Within HSE06, a S substitutional on O (site 1 of 5) in monoclinic InVO4 (C2/m) (1 in every 32 substituted) is found to have a substitution energy of 3.2 eV.
CsIO3 (Pmn21) was studied in SOGGA, where its bulk modulus equals 24 GPa.
A (110)-oriented surface of Pt4Pd4Zn (I4/mmm) (5.8 Å thick layer) was studied in LDA (remark: doubtful: it includes the strain energy of another functional's geometry), where its surface energy equals 2.3 J/m².
Within HISS, a (001)-oriented surface of Ba2In2O5 (C2/m) (5.9 Å thick layer) (remark: doubtful: it includes the strain energy of another functional's geometry) is found to have a surface energy of 1.3 J/m².
Within PBEsol, the (100) surface of UPb2 (Cmmm) (9.0 Å film) is found to have a surface energy of 0.7 J/m².
Within HSE06, As substituting for Te (site 3 of 6) in Sc2Ge3Te6 (Cm) (1 in 18) is found to have a density of states within about 0.4 eV of the Fermi level of 0.121 states/eV per atom.
A Sr substitutional on La in CaLa2CoO6 (R-3) (1 in every 8 substituted) was studied in PBEsol, where its substitution energy equals 2.6 eV.
Within DD-PBE0, ordered Mg0.5Cd0.5Sn2O3 (Cm) is found to have a calculated widest gap near the Fermi level of 2.264 eV and a calculated gap between filled and empty levels of 2.264 eV.
A (110)-oriented surface of MgTi2Nb (P4/mmm) (9.3 Å thick layer) was studied in r2SCAN+SOC, where its work function equals 4.3 eV.
A neutral vacant Ir site (site 1 of 2) in CrIr2Rh (I-4m2) (periodic cell with 32 atoms) was studied in vdW-DF-cx (remark: doubtful), where its net spin moment of the cell equals 9.83 μB.
Within PBEsol, a Ru substitutional on Fe in TaFe4Rh (F-43m) (1 in every 16 substituted) is found to have a density of states within about 0.4 eV of the Fermi level of 1.119 states/eV per atom, a spin polarisation near the Fermi level of -1.79 %, a net spin moment of the cell of 25.08 μB and a largest spin moment on one atom of 1.765 μB.
A neutral Nb vacancy (site 3 of 4) in TaNb7N5 (Amm2) (26-atom cell) was studied in PBEsol, where its density of states within about 0.4 eV of the Fermi level equals 0.499 states/eV per atom.
FeCo3Ni8 (P-31m) was studied in LDA, where its net moment equals 1.0 μB per atom.
The (100) surface of NaAuI3 (C2/m) (11.0 Å film) was studied in WC (remark: doubtful: it includes the strain energy of another functional's geometry), where its surface energy equals 0.1 J/m².
Within BEEF-vdW, a (100)-oriented surface of GdPt2Si2 (P4/nmm) (6.3 Å thick layer) is found to have a net moment of 1.4 μB per atom.
SiO2 (Cmc21) was studied in r2SCAN, where its energy of formation equals -3.0 eV per atom. Experimentally, SiO2 (phase not stated) has a formation enthalpy of -217.5 kcal/mol (298 K, rotating bomb calorimetry).
Within HSE12s, Zr4Ni7PdSb4 (Cmc21) (pair in the far arrangement) (remark: doubtful: it includes the strain energy of another functional's geometry) is found to have an interaction energy of the pair (negative for attraction) of -0.042 eV.
Within optB88-vdW, a (10-10)-oriented surface of RhNiP (P-62m) (5.1 Å thick layer) (remark: doubtful: it includes the strain energy of another functional's geometry) is found to have a surface energy of 1.6 J/m².
A (100)-oriented surface of In2GaAs2Sb (I-4m2) (4.3 Å thick layer) was studied in r2SCAN, where its surface energy equals 0.4 J/m².
Within HSEsol, a (001)-oriented surface of La2Pd2Au3 (C2/m) (13.4 Å thick layer) (remark: doubtful: it includes the strain energy of another functional's geometry) is found to have a surface energy of 1.3 J/m².
A (010)-oriented surface of NaSO2Br (P21/m) (5.5 Å thick layer) was studied in PBEsol, where its surface energy equals 0.1 J/m².
Within r2SCAN, a neutral vacant Mo site in NbMoCo4 (P-6m2) (periodic cell with 36 atoms) is found to have a mean outward shift of the defect site's first shell of neighbours of -0.030 Å and a largest shift of a host atom of 0.135 Å.
Ta (Im-3m) was studied in HSEsol, where its calculated band gap equals 0.0 eV. In experiments on it, the band gap is 0 eV (a metal, no gap).
Within PBEsol, the (11-20) surface of Y2PdAs2 (P63mc) (6.4 Å film) is found to have a mean distance to the nearest neighbour of 2.689 Å, a distance between the film's outermost nuclei of 4.699 Å and a shortest distance between two atoms of 2.486 Å.
A neutral Ca interstitial in CaInVF6 (P312) (periodic cell with 27 atoms) was studied in MS-PBEl, where its net spin moment of the cell equals 8 μB and its largest spin moment on one atom equals 2.579 μB.
ordered Sn0.4Ge0.6S0.2Te0.8 (Cm) was studied in r2SCAN, where its onset of strong absorption (10 per μm) equals 0.821 eV, its reflectance at 589 nm equals 71.40 %, its refractive index at 589 nm equals 4.491, its extinction coefficient at 589 nm equals 5.715, its refractive index at 193 nm equals 1.327 and its extinction coefficient at 193 nm equals 1.945.
Within MGGAC, a neutral Pt vacancy (8-fold site) in Sc4Pt3Ga (R-3m) (32-atom cell) is found to have a density of states within about 0.4 eV of the Fermi level of 0.558 states/eV per atom.
A Ta substitutional on Hf in MnHfF6 (R-3) (1 in every 4 substituted) was studied in r2SCAN, where its net spin moment of the cell equals 21 μB and its largest spin moment on one atom equals 4.449 μB.
Within r2SCAN, Ba substituting for Ca in CaNi2P2O8 (R-3) (1 in 4) is found to have a lattice constant a of 4.750 Å, a lattice constant c of 21.96 Å, a mean distance from the doped site to its 12 nearest neighbours of 2.905 Å and a change in volume per atom of 3.844 %.
Within PBEsol, a (11-20)-oriented surface of KBiSTe (R3m) (8.6 Å thick layer) is found to have an ionization potential of 4.5 eV.
Within HSE06, a neutral interstitial O atom in V5RuGa2 (P-4m2) (32-atom supercell, elemental reference states) (remark: doubtful: it includes the strain energy of another functional's geometry) is found to have a defect formation energy of -2.5 eV.
Within r2SCAN, a (10-10)-oriented surface of Nb2V3Fe (P63/mmc) (4.3 Å thick layer) is found to have a density of states within about 0.2 eV of the Fermi level of 1.069 states/eV per atom.